DFT results

compound	space group	system	theory	calculated lowest direct bandgap [eV]	measured
Si2GeO6	C222, #21	biaxial ε_∥ = -1%, (010) plane	mBJ	7.479	-
β-quartz silica	-	biaxial ε_∥ = -3%, (11-20) plane	DFT (PBE)	5.770	unstrained SiO2 (P42/mnm): optical gap = 8.75 eV (single crystal, 290 K, optical absorption threshold)
BaAl2ZrO6	R32, #155	pressurized to 4 GPa	HSE06@PBE	5.033	-
SnSSe	P2/m, #10	[001] axis strained uniaxially by +1%	PBE+D3	1.003	-
ZnGeO2	Cmc2_1, #36	-	HSE06@PBE	3.025	-
Li2TaNbO6	R3, #146	-	DFT (PBE)	3.578	-
BC8 carbon	-	-	PBE0@PBE	4.207	C (diamond, Fd-3m): smallest direct gap = 7.3 eV (Γ25'v to Γ15c)
tetragonal strontium zirconate	-	-	AM05	3.674	-
Sr2NbInO6	Fm-3m, #225	pressurized to 1.5 GPa	HSE06@PBE	5.664	-
rhombohedral KNbO3	R3m	+1% uniaxial strain along [11-20]	GW (G0W0 from PBE)	4.614	-
Cd2Al3GaS8	C2, #5	biaxial ε_∥ = +1.5%, (010) plane	revPBE	2.653	-
WMo3Se2Te6	P3m1, #156	-	HSEsol	1.056	-
GeBi3SbTe7	P3m1, #156	biaxial ε_∥ = +1.2%, (0001) plane	HSE06@PBE	0.708	-
hafnium tetrachloride	P2/c, #13	(001)-plane biaxial strain: +1.5%, cell clamped out of plane	PBE0@PBE	6.303	-
MnRh2O4	Fd-3m, #227	biaxial ε_∥ = +2.4%, (001) plane	PW91	0.667	-
vacancy-ordered double perovskite rubidium hexachlorotellurate	-	(001)-plane biaxial strain: -3.6%, cell clamped out of plane	DFT-LDA	2.445	-